| Formula | Space group | Method | Result | expt. |
|---|---|---|---|---|
| CsIn2CrCl6 | Cm | r2SCAN+U | heat of formation -1.43 eV/atom | - |
| SrAg2SiS4 | I-42m | r2SCAN+rVV10 | magnetization M 0.00 μB per atom | - |
| SrAg2Zn2 | I4/mmm | r2SCAN meta-GGA | magnetization M 0.00 μB per atom | - |
| half-Heusler YPdSb | - | r2SCAN meta-GGA | cell volume per atom 23.7 Å^3/atom | - |
| CaIn2S4 | P-3m1 | HSE06 hybrid DFT | computed Eg^dir 1.58 eV | CaIn2S4 (Fd-3m): band gap = 1.98 eV |
| BrF3 | Cmc21 | r2SCAN meta-GGA | cell volume per atom 16.0 Å^3/atom | volume = 16.07 Å³/atom (diffraction) |
| Cs4Ti3F13 | I-4m2 | r2SCAN+U | cell volume per atom 18.7 Å^3/atom | - |
| calcium hexafluorotitanate | Fm-3m | PBE0 | computed VBM–CBM gap 7.93 eV | - |